Calculated properties

At the HSE06 level, rhombohedral ordered Sn0.5Ge0.5Te (space group R-3m) shows a calculated bandgap of 0.28 eV.

At the HSE12s level, tetragonal Co2ZrSi2 (space group I4/mmm) (-3% uniaxial strain along [100], other dimensions held) shows a calculated bandgap of 0.00 eV.

According to WC, Cd6S2SeTe3 (space group Cm) (+1% biaxial strain in the (001) plane) has a calculated bandgap of 0.28 eV.

According to PBEsol, Sr2IrO4 (space group P4/mmm) (-2% biaxial strain in the (100) plane) has a calculated bandgap of 0.00 eV. Experimentally, unstrained Sr2IrO4 (I41/acd) has a band gap of 0.24 eV.

According to DSH, Rb3RhH6 (space group Fm-3m) has a calculated bandgap of 6.13 eV.

At the BEEF-vdW level, monoclinic Hf4FeCuP2 (space group Pm) shows a calculated bandgap of 0.00 eV.

According to PBEsol, rhombohedral Ga4B3As7 (space group R3m) (+2% biaxial strain in the (0001) plane, other dimensions held) (remark: doubtful: the gap is so narrow that the bands may be crossed or inverted) has a calculated bandgap of 0.07 eV.

At the LDA level, Tl3AgH4 (space group Imm2) (on the lattice of Cs3AgH4) shows a calculated bandgap of 0.81 eV.

According to HSE06, cubic silver orthoarsenate (space group P-43n) (at 6 GPa) (remark: doubtful) has a calculated bandgap of 1.13 eV. Measurements on Ag3AsO4 (P-43n) find an optical gap of 1.55 eV (from a Tauc plot for direct transitions, at an unstated temperature, by diffuse reflectance, on a powder).

According to HSE06, monoclinic In2PbCl2Br2 (space group C2/m) (+2.4% biaxial strain in the (001) plane, other dimensions held) has a calculated bandgap of 2.45 eV.

According to r²SCAN, tetragonal Ti3Fe4Ga (space group P4/mmm) has a calculated bandgap of 0.00 eV.

At the PBEsol level, orthorhombic Cr3Fe5 (space group Cmmm) (+2% biaxial strain in the (001) plane, other dimensions held) (remark: doubtful) shows a calculated bandgap of 0.00 eV.